Calculated properties

When beta-Si3N4 [P63/m, no. 176] (-1% biaxial strain parallel to (10-10)) is calculated with SevenNet-0+D3(BJ) (machine-learned potential), the cell volume per atom is 10.3 Å³ per atom. Experiment gives unstrained Si3N4 (P63/m) a volume of 10.40 Å³/atom (295 K, diffraction).
We ran GGA-PBEsol on TiMoRe2 [Fm-3m, no. 225] and found that its cell volume per atom is 14.8 Å³ per atom.